[PBEsol] Sc3SnN2 (#194), at a pressure of 6 GPa: cell volume per atom = 14.1 Å³/atom
[r2SCAN] Au3PS4 (#121): cell volume per atom = 21.0 Å³/atom
[PBEsol] Mo3CoNi2Si3 (P3m1): cell volume per atom = 14.0 Å³/atom
[optB88-vdW] PdTe (palladium monotelluride) (#225): cell volume per atom = 22.8 Å³/atom [experiment: PdTe (P63/mmc): volume = 21.17 Å³/atom (diffraction)]
[PBEsol] Ca2IrZnC (#123): cell volume per atom = 19.4 Å³/atom
[PBEsol] ScPd8 (#139): cell volume per atom = 14.9 Å³/atom
[PBEsol] Sc2CrAuC (#65), 120° spin spiral: cell volume per atom = 15.3 Å³/atom
[r2SCAN] orthorhombic indium tungstate, ε_biax = +3% in the (001) plane: cell volume per atom = 19.5 Å³/atom [experiment: unstrained In2W3O12 (Pbcn): volume = 18.38 Å³/atom (diffraction)]
[PBEsol] Y3Sc3P2As3Sb (#8): cell volume per atom = 22.0 Å³/atom
[PBEsol] stannite Cu2CdGeSe4 (I-42m), -1.2% uniaxial strain along [110]: cell volume per atom = 22.5 Å³/atom
[mBEEF] Ir2CuAl (#123): cell volume per atom = 12.8 Å³/atom
[PBEsol] NbRhPtPd (#99): cell volume per atom = 15.0 Å³/atom